Calculations on oxygen at the nitrogen position (site 7 of 7) in Ga3AlB3N7 in R3m (14.3% O doping) with LDA (remark: doubtful: the moment doesn't fit the electron count, so bands are partly filled on this k-mesh) yield a net spin magnetization integrated over the cell of 0.678 μB and a maximum atom-resolved spin moment of 0.086 μB.
Calculations on Ga substituting for Pd (site 2 of 2) in Ba2CaPd3O6 in Fmmm (1 in 6) with WC yield a net spin magnetization integrated over the cell of 1 μB and a maximum atom-resolved spin moment of 0.566 μB.
With rVV10, we obtain for Fe2Ga2S5 in P63/mmc (remark: not the ground state) a magnetic moment per atom of 0.73 μB per atom.
Calculations on a (10-10) film of MgCd3Zn2S6 (about 12 Å thick ({11-20} on the underlying hexagonal axes), with Te for the outermost S) with PBEsol yield a mean nearest-neighbor separation of 2.387 Å, a thickness t measured between outermost atomic centres of 11.38 Å and a nearest-neighbour distance from a substitution site to the rest of the slab of 2.555 Å.
With r2SCAN, we obtain for Li substituting for Ge (site 2 of 2) in 4H-Ge in P63/mmc (12.5% Li) an a of 3.892 Å, a lattice constant c of 14.46 Å, a mean distance between the dopant and its 4 nearest neighbours of 2.763 Å and a lattice volume change on a per-atom basis of 3.977 %.
With HSE06, we obtain for an ordered Cd0.5Hg0.5Te(001) slab in Pnma (thickness t = 12.1 Å) a computed smallest direct gap of 1.502 eV.
With rev-vdW-DF2, we obtain for a BaPdGeSi2(100) slab in I4mm (thickness t = 8.8 Å) an E_vac − E_F of 3.81 eV.
With PBEsol, we obtain for the (110) surface of SrCaInN in Cmcm (10.6 Å film) an average DOS within approximately ±0.2 eV of the Fermi level of 0.355 states/eV per atom.
Calculations on Sn2Ge4Te3S3 in Pm with r2SCAN (remark: doubtful: it includes the strain energy of another functional's geometry) yield a heat of formation of -0.16 eV atom⁻¹.
Calculations on ordered Zn0.8Hg0.2Se0.2Te0.8 in Cm with HSE06 yield a computed E_g of 0.84 eV.
Calculations on a HfPdNiAl(11-20) slab in P63mc (thickness t = 10.4 Å) with PBEsol yield an E_vac − E_F of 4.49 eV.
Calculations on a neutral oxygen interstitial in RbPbSbCl6 in P312 (27-atom simulation cell, with respect to the elemental phases) with SevenNet-l3i5 (machine-learned potential) yield a defect formation enthalpy ΔH_f of 0.65 eV.
Calculations on a MgCuSb(10-10) slab in P63mc (thickness t = 11.2 Å) with r2SCAN+SOC yield an E_vac − E_F of 4.42 eV.
Calculations on platinum at the palladium position in Ca2PdCuP2 in P-6m2 (1 out of 4) with r2SCAN+rVV10 yield a substitution energy E_sub of -0.35 eV.
With HISS, we obtain for a KInSbH(11-20) slab in R3m (thickness t = 6.8 Å) a computed smallest direct gap of 1.325 eV.
Calculations on SrGa5 in P6/mmm with optPBE-vdW (remark: doubtful: it includes the strain energy of another functional's geometry) yield a heat of formation of -0.26 eV atom⁻¹.
With MACE-MPA-0 (machine-learned potential), we obtain for BaMgSi in Pnma an atomic volume of 28.1 Å³ per atom. When BaMgSi (P4/nmm) is measured, the volume is 27.88 Å³/atom (diffraction).
With r2SCAN, we obtain for Zn3V2O8 in Cmce an a of 6.052 Å, a b-axis length of 11.54 Å and a lattice constant c of 8.245 Å. In the lab, it shows a = 6.114, b = 11.53, c = 8.301 Å (powder X-ray diffraction, on the paper's own axes).
With HSE06, we obtain for YbGd2In3 in P-3m1 (remark: doubtful: it includes the strain energy of another functional's geometry) a heat of formation of -0.48 eV atom⁻¹.
With PBEsol+DMFT, we obtain for LaYNiCu in Amm2 a largest long-lived d-shell local moment in the paramagnetic state of 0.012 μB, an instantaneous d-shell moment (maximum over sites) of 1.002 μB and a mass enhancement m*/m of 1.051.
Calculations on bismuth at the sulfur position (site 4 of 4) in 6R-TaS2 (1 out of 16) with r2SCAN+D3(BJ) yield a substitution energy E_sub of 2.37 eV.
With SCAN+rVV10, we obtain for a CaRu2O6(11-20) slab in P-31m (thickness t = 10.4 Å) a valence band maximum below the vacuum level of 5.43 eV.
With PET-OMat-S+D3(BJ) (machine-learned potential), we obtain for a RhSb2(001) slab in P21/c (thickness t = 12.0 Å) a surface energy γ of 1.25 J/m^2.
With PBEsol, we obtain for Ba3HfTi2O9 in Amm2 a Voigt–Reuss–Hill shear modulus of 90.59 GPa, a Young's modulus E in the Hill approximation of 223.4 GPa and a Poisson's ratio (Hill) of 0.233.
Calculations on Ag4ZnIn2 in C2/m with PBEsol yield an elastic Debye temperature θ_D of 218.6 K.
With MS0, we obtain for ordered CdBe2Se2.5S0.5 in P1 a m_h* (harmonic average over directions) of 0.466 mₑ.
With rev-vdW-DF2, we obtain for platinum at the iridium position (9-fold site) in Ir5Sn7 in I4mm (1 out of 15) (remark: doubtful: it includes the strain energy of another functional's geometry) a substitution energy E_sub of -0.34 eV.
Calculations on a neutral iridium monovacancy in Ti2Ir6B in Fm-3m (36-atom simulation cell, with respect to the elemental phases) with MACE-MPA-0 (machine-learned potential) yield a defect formation enthalpy ΔH_f of 2.12 eV.
With HSE06, we obtain for the (010) surface of Ga2O3 in Pbcn (5.0 Å film) a computed smallest direct gap of 2.917 eV. Experiment gives bulk Ga2O3 (β, C2/m) a smallest direct gap of 4.9 eV (ARPES).
Calculations on tungsten at the titanium position (site 1 of 2) in γ-Ti3O5 (4.17% W doping) with HSE06 (remark: doubtful: the cell isn't fully relaxed) yield an average DOS within approximately ±0.4 eV of the Fermi level of 0.119 states/eV per atom.
Calculations on a Bi3Te2Se2(110) slab in C2/m (thickness t = 4.2 Å) with HSE06 (remark: doubtful: it includes the strain energy of another functional's geometry) yield a surface energy γ of 0.23 J/m^2.
Calculations on Ba4Zn3F14 in P-62m with PBEsol yield an atomic volume of 15.1 Å³ per atom.